Calculated properties

Calculations on SnC (R3m) with optB88-vdW yield a V/N of 18.4 Å³ per atom.
Calculations on MnGeO3 (R3c) with rigid-ion Morse (force field) (remark: not the ground state; doubtful) yield a V/N of 10.0 Å³ per atom. Experimentally, MnGeO3 (Pbca) has a volume of 12.07 Å³/atom (diffraction).
Calculations on ScGa3O6 (Cm) with MACE-MPA-0 (machine-learned potential) yield a V/N of 10.9 Å³ per atom.
With PET-MAD-S 1.6 (machine-learned potential), we obtain for HfZr2TiN4 (Pmm2) (-0.75% uniaxial strain along [100]) a V/N of 11.4 Å³ per atom.
Calculations on Al4P3As (Amm2) with DFT-r2SCAN yield a V/N of 21.1 Å³ per atom.
With GFN1-xTB (tight binding), we obtain for RuCo2NiSi8 (C2/m) (+0.5% biaxial strain in the (010) plane) a V/N of 14.6 Å³ per atom.
With EAM (force field), we obtain for WPt (P4/mmm) a V/N of 16.6 Å³ per atom.
With revTPSS, we obtain for γ-Ge3N4 a V/N of 10.2 Å³ per atom.